tetragonal Cr1 Fe1 Rb1 Se2 [I4̄m2, No. 119]
functional: HSE
computed band gap Eg: 1.17 eV

monoclinic Na3 O5 Sc1 Th1 [Cm, No. 8]
functional: HSE
computed band gap Eg: 5.67 eV

tetragonal ordered LaMnGe₁.₅Si₀.₅ [I4̄m2, No. 119]
functional: r²SCAN
computed band gap Eg: 0.00 eV

shandite-type Co₃InSnS₂
functional: GGA-PBE
computed band gap Eg: 0.21 eV

tetragonal Ba1 Mn1 Sn1 [P4/nmm, No. 129]
functional: r²SCAN
computed band gap Eg: 0.00 eV

GaTaO4 [I41md]
functional: DD-r2SCANH with spin-orbit coupling
computed band gap Eg: 4.83 eV
observed: GaTaO4 (P2/c): band gap 4.61 eV (powder, diffuse reflectance)

monoclinic F8 Hg1 Pb1 [C2/m, No. 12]
functional: r²SCAN
computed band gap Eg: 1.00 eV

tetragonal Cu1 Ga1 N4 Si2 [I4̄, No. 82]
functional: r2SCANh
computed band gap Eg: 2.74 eV

rock-salt EuSe [Fm3̄m, No. 225]
functional: r2SCAN+rVV10
computed band gap Eg: 0.00 eV
observed: optical gap 1.85 eV (NaCl structure, 300 K, absorption edge, optical absorption)

monoclinic Bi1 Cd2 I7 [C2, No. 5]
functional: an optimally tuned hybrid with spin-orbit coupling
computed band gap Eg: 3.27 eV

monoclinic Ga3 Nb1 Tb1 Zr3 [C2/m, No. 12]
functional: GGA-PBE
remark: 4f levels left out
computed band gap Eg: 0.00 eV

monoclinic ordered LiIn₀.₅Al₀.₅Se₂ [Pc, No. 7]
functional: HSE
computed band gap Eg: 3.22 eV

rhombohedral Al2 As2 K2 O7 [R3̄m, No. 166]
functional: HSE
computed band gap Eg: 5.81 eV

rhombohedral Sb₂Te₃
functional: HSE
computed band gap Eg: 0.44 eV
observed: band gap 0.3 eV (tetradymite, 298 K)

rhombohedral Ca1 Na2 S5 Sc2 [R3m, No. 160]
functional: HSE
computed band gap Eg: 1.67 eV

monoclinic S5 Te1 [C2, No. 5]
functional: r2SCAN+rVV10
computed band gap Eg: 1.59 eV

tetragonal Ba2 O10 Rb1 Ta3 [I4mm, No. 107]
functional: r²SCAN
computed band gap Eg: 1.01 eV

cubic K₂GeF₆
functional: HSE
computed band gap Eg: 8.73 eV

monoclinic Al2 Cd1 Ge1 N4 [Pc, No. 7]
functional: r²SCAN
computed band gap Eg: 2.46 eV

AgCuF4 [P21/c]
functional: r2SCANh
computed band gap Eg: 1.19 eV

hexagonal K1 Pb1 Sb1 [P6₃mc, No. 186]
functional: HSE06 with spin-orbit coupling
computed band gap Eg: 0.25 eV

hexagonal Ag1 K1 S1 [P6₃/mmc, No. 194]
functional: HSE
computed band gap Eg: 1.44 eV

orthorhombic Be2 Cu5 Si5 Y3 [Imm2, No. 44]
functional: GGA-PBE
computed band gap Eg: 0.00 eV

monoclinic Ir1 P1 Sb1 [P2₁/c, No. 14]
functional: r²SCAN
computed band gap Eg: 1.09 eV